Calculated properties

At the Boltzmann equation in r2SCAN level, ScCrO3 in Pnma (remark: without scattering by spins) shows a lattice thermal conductivity anisotropy κ_max/κ_min at 300 K (r2SCAN) of 1.33, a lowest directional κL at 300 K (r2SCAN) of 5.38 W/m-K and a directionally averaged lattice thermal conductivity κL at 300 K from the r2SCAN phonon BTE of 6.20 W/m-K.

According to Boltzmann equation in r2SCAN, HoMoN2 in #62 (remark: without scattering by electrons; metallic, and in good metals electrons carry most of the heat; the lattice part leaves out scattering by electrons, so may be too high) has a lattice thermal conductivity anisotropy κ_max/κ_min at 300 K (r2SCAN) of 2.05, a lowest directional κL at 300 K (r2SCAN) of 16.01 W/m-K and a directionally averaged lattice thermal conductivity κL at 300 K from the r2SCAN phonon BTE of 22.49 W/m-K.

At the Boltzmann equation in r2SCAN level, AgCoF6 in #2 (remark: without scattering by spins) shows a lattice thermal conductivity anisotropy κ_max/κ_min at 300 K (r2SCAN) of 3.74, a lowest directional κL at 300 K (r2SCAN) of 1.52 W/m-K and a directionally averaged lattice thermal conductivity κL at 300 K from the r2SCAN phonon BTE of 3.73 W/m-K.

At the Boltzmann equation in r2SCAN level, V2Si2O7 in P-1 (remark: without scattering by spins) shows a lattice thermal conductivity anisotropy κ_max/κ_min at 300 K (r2SCAN) of 1.04, a lowest directional κL at 300 K (r2SCAN) of 6.92 W/m-K and a directionally averaged lattice thermal conductivity κL at 300 K from the r2SCAN phonon BTE of 7.04 W/m-K.

At the Boltzmann equation in r2SCAN level, Ca5Ge3F in #140 (remark: without scattering by electrons or spins; metallic, and in good metals electrons carry most of the heat; the lattice part leaves out scattering by electrons, so may be too high) shows a lattice thermal conductivity anisotropy κ_max/κ_min at 300 K (r2SCAN) of 1.07, a lowest directional κL at 300 K (r2SCAN) of 2.29 W/m-K and a directionally averaged lattice thermal conductivity κL at 300 K from the r2SCAN phonon BTE of 2.40 W/m-K.

At the Boltzmann equation in r2SCAN level, YMoN2 in #62 (remark: without scattering by electrons; metallic, and in good metals electrons carry most of the heat; the lattice part leaves out scattering by electrons, so may be too high) shows a lattice thermal conductivity anisotropy κ_max/κ_min at 300 K (r2SCAN) of 1.76, a lowest directional κL at 300 K (r2SCAN) of 18.67 W/m-K and a directionally averaged lattice thermal conductivity κL at 300 K from the r2SCAN phonon BTE of 24.25 W/m-K.

At the Boltzmann equation in r2SCAN level, LiMnHfSe4 in #74 (remark: without scattering by spins) shows a lattice thermal conductivity anisotropy κ_max/κ_min at 300 K (r2SCAN) of 2.08, a lowest directional κL at 300 K (r2SCAN) of 1.04 W/m-K and a directionally averaged lattice thermal conductivity κL at 300 K from the r2SCAN phonon BTE of 1.56 W/m-K.

According to Boltzmann equation in r2SCAN, Na3CoO3 in #2 (remark: without scattering by spins) has a lattice thermal conductivity anisotropy κ_max/κ_min at 300 K (r2SCAN) of 1.18, a lowest directional κL at 300 K (r2SCAN) of 2.64 W/m-K and a directionally averaged lattice thermal conductivity κL at 300 K from the r2SCAN phonon BTE of 2.87 W/m-K.

At the Boltzmann equation in r2SCAN level, Ca2VO3 in #164 (remark: without scattering by spins) shows a lattice thermal conductivity anisotropy κ_max/κ_min at 300 K (r2SCAN) of 1.09, a lowest directional κL at 300 K (r2SCAN) of 23.2 W/m-K and a directionally averaged lattice thermal conductivity κL at 300 K from the r2SCAN phonon BTE of 24.67 W/m-K.

According to Boltzmann equation in r2SCAN, Rb3FeO3 in C2/m (remark: without scattering by spins) has a lattice thermal conductivity anisotropy κ_max/κ_min at 300 K (r2SCAN) of 1.6, a lowest directional κL at 300 K (r2SCAN) of 0.72 W/m-K and a directionally averaged lattice thermal conductivity κL at 300 K from the r2SCAN phonon BTE of 0.93 W/m-K.

According to Boltzmann equation in r2SCAN, molybdenum(III) oxide (Mo2O3) in #167 (remark: without scattering by electrons) has a lattice thermal conductivity anisotropy κ_max/κ_min at 300 K (r2SCAN) of 1.41, a lowest directional κL at 300 K (r2SCAN) of 34.46 W/m-K and a directionally averaged lattice thermal conductivity κL at 300 K from the r2SCAN phonon BTE of 39.13 W/m-K.

According to Boltzmann equation in r2SCAN, perovskite gadolinium scandate (remark: without scattering by spins) has a lattice thermal conductivity anisotropy κ_max/κ_min at 300 K (r2SCAN) of 1.17, a lowest directional κL at 300 K (r2SCAN) of 3.78 W/m-K and a directionally averaged lattice thermal conductivity κL at 300 K from the r2SCAN phonon BTE of 4.11 W/m-K. Experiment gives it a thermal conductivity of 3.5 W/(m K) (350 K, 3-omega).

According to Boltzmann equation in r2SCAN, YIr2O6 in #162 (remark: without scattering by spins) has a lattice thermal conductivity anisotropy κ_max/κ_min at 300 K (r2SCAN) of 1.59, a lowest directional κL at 300 K (r2SCAN) of 7.09 W/m-K and a directionally averaged lattice thermal conductivity κL at 300 K from the r2SCAN phonon BTE of 9.89 W/m-K.

According to Boltzmann equation in r2SCAN, Ag3Hg2In3Te8 in P-4 has a lattice thermal conductivity anisotropy κ_max/κ_min at 300 K (r2SCAN) of 1.18, a lowest directional κL at 300 K (r2SCAN) of 0.76 W/m-K, a mean phonon Γ/ω (r2SCAN, 300 K) of 5.6 % and a directionally averaged lattice thermal conductivity κL at 300 K from the r2SCAN phonon BTE of 0.85 W/m-K.

According to Boltzmann equation in r2SCAN, Cs3FeO3 in #14 (remark: without scattering by spins) has a lattice thermal conductivity anisotropy κ_max/κ_min at 300 K (r2SCAN) of 1.35, a lowest directional κL at 300 K (r2SCAN) of 0.45 W/m-K and a directionally averaged lattice thermal conductivity κL at 300 K from the r2SCAN phonon BTE of 0.50 W/m-K.

According to Boltzmann equation in r2SCAN, Ac2MnO5 in #62 (remark: without scattering by spins) has a lattice thermal conductivity anisotropy κ_max/κ_min at 300 K (r2SCAN) of 1.98, a lowest directional κL at 300 K (r2SCAN) of 1.22 W/m-K and a directionally averaged lattice thermal conductivity κL at 300 K from the r2SCAN phonon BTE of 1.76 W/m-K.

According to Boltzmann equation in r2SCAN, MgZn2Se3 in #9 has a lattice thermal conductivity anisotropy κ_max/κ_min at 300 K (r2SCAN) of 1.15, a lowest directional κL at 300 K (r2SCAN) of 10.68 W/m-K, a mean phonon Γ/ω (r2SCAN, 300 K) of 0.8 % and a directionally averaged lattice thermal conductivity κL at 300 K from the r2SCAN phonon BTE of 11.44 W/m-K. Experimentally, MgZn2Se3 (alloy, P63mc) has a thermal conductivity of 2.287 W/(m K) (295 K, photopyroelectric calorimetry).

According to Boltzmann equation in r2SCAN, ZrTi3In2N2 in P3m1 (remark: without scattering by electrons; metallic, and in good metals electrons carry most of the heat; the lattice part leaves out scattering by electrons, so may be too high) has a lattice thermal conductivity anisotropy κ_max/κ_min at 300 K (r2SCAN) of 3.29, a lowest directional κL at 300 K (r2SCAN) of 6.20 W/m-K and a directionally averaged lattice thermal conductivity κL at 300 K from the r2SCAN phonon BTE of 15.68 W/m-K.

At the Boltzmann equation in r2SCAN level, BiMn2O6 in P-31m (remark: without scattering by electrons or spins; metallic, and in good metals electrons carry most of the heat; the lattice part leaves out scattering by electrons, so may be too high) shows a lattice thermal conductivity anisotropy κ_max/κ_min at 300 K (r2SCAN) of 1.54, a lowest directional κL at 300 K (r2SCAN) of 6.46 W/m-K and a directionally averaged lattice thermal conductivity κL at 300 K from the r2SCAN phonon BTE of 8.78 W/m-K.

At the Boltzmann equation in r2SCAN level, Nd2Ga2Se in #166 (remark: without scattering by electrons; metallic, and in good metals electrons carry most of the heat; the lattice part leaves out scattering by electrons, so may be too high) shows a lattice thermal conductivity anisotropy κ_max/κ_min at 300 K (r2SCAN) of 1.49, a lowest directional κL at 300 K (r2SCAN) of 7.54 W/m-K and a directionally averaged lattice thermal conductivity κL at 300 K from the r2SCAN phonon BTE of 9.99 W/m-K.

According to Boltzmann equation in r2SCAN, GdBiO3 in R-3 (remark: without scattering by spins) has a lattice thermal conductivity anisotropy κ_max/κ_min at 300 K (r2SCAN) of 1.19, a lowest directional κL at 300 K (r2SCAN) of 2.85 W/m-K and a directionally averaged lattice thermal conductivity κL at 300 K from the r2SCAN phonon BTE of 3.20 W/m-K.

According to Boltzmann equation in r2SCAN, Mg4CdTe5 in #156 has a lattice thermal conductivity anisotropy κ_max/κ_min at 300 K (r2SCAN) of 1.75, a lowest directional κL at 300 K (r2SCAN) of 4.41 W/m-K, a mean phonon Γ/ω (r2SCAN, 300 K) of 1.1 % and a directionally averaged lattice thermal conductivity κL at 300 K from the r2SCAN phonon BTE of 6.62 W/m-K.

At the Boltzmann equation in r2SCAN level, Tm5Pt2Te2 in #64 (remark: without scattering by electrons; metallic, and in good metals electrons carry most of the heat; the lattice part leaves out scattering by electrons, so may be too high) shows a lattice thermal conductivity anisotropy κ_max/κ_min at 300 K (r2SCAN) of 1.12, a lowest directional κL at 300 K (r2SCAN) of 1.02 W/m-K and a directionally averaged lattice thermal conductivity κL at 300 K from the r2SCAN phonon BTE of 1.09 W/m-K.

At the Boltzmann equation in r2SCAN level, K3LiIrO4 in C2/c (remark: without scattering by spins) shows a lattice thermal conductivity anisotropy κ_max/κ_min at 300 K (r2SCAN) of 2.09, a lowest directional κL at 300 K (r2SCAN) of 1.05 W/m-K and a directionally averaged lattice thermal conductivity κL at 300 K from the r2SCAN phonon BTE of 1.56 W/m-K.